Computed values

We ran DFT (PBEsol) on hexagonal La2O3 (P-3m1) (-2.4% uniaxial strain along [0001]) and found that its volume is 16 Å³ per atom. Experiment gives unstrained La2O3 (Ia-3) a volume of 18.62 Å³/atom (diffraction).
When ordered InP$_{0.5}$Sb$_{0.5}$ (R-3m) is calculated with DFT (r2SCAN), the volume is 24 Å³ per atom.
We ran DFT (r2SCAN) on zinc oxide (ZnO) (F-43m) and found that its volume is 12 Å³ per atom. In experiments on ZnO (P63mc), the volume is 11.90 Å³/atom (298 K, diffraction).
When BaAlSiH (P3m1) is calculated with DFT (PBEsol), the volume is 20 Å³ per atom.
When BeZnSe$_{2}$ (beryllium zinc selenide) (R3m) ((0001)-plane biaxial strain: +0.5%) is calculated with DFT (r2SCAN), the volume is 20 Å³ per atom.
We ran PET-MAD-S 1.6 (machine-learned potential) on K2NiF4-type K$_{2}$MgF$_{4}$ and found that its volume is 15 Å³ per atom.
When Heusler LiNi$_{2}$Ge is calculated with PET-OMat-S (machine-learned potential), the volume is 11 Å³ per atom.
When InBP$_{2}$ (R-3m) is calculated with DFT (PBE), the volume is 16 Å³ per atom.
We ran GFN1-xTB (tight binding) on zinc-blende gallium arsenide (F-43m) ((001)-plane biaxial strain: -2%) and found that its volume is 24 Å³ per atom. Experiment gives unstrained GaAs (F-43m) a volume of 22.59 Å³/atom (diffraction).
When BaZnSbF (P4/nmm) is calculated with PET-OMAD-S (machine-learned potential), the volume is 23 Å³ per atom. Experiment gives BaZnSbF (P4/nmm) a volume of 24.08 Å³/atom (293 K, diffraction).
When antifluorite potassium sulfide (+3% uniaxial strain parallel to [111]) is calculated with PET-OMat-S (machine-learned potential), the volume is 35 Å³ per atom. When unstrained K2S (Fm-3m) is measured, the volume is 33.65 Å³/atom (diffraction).
When SiGe (Imm2) is calculated with GFN1-xTB (tight binding), the volume is 24 Å³ per atom.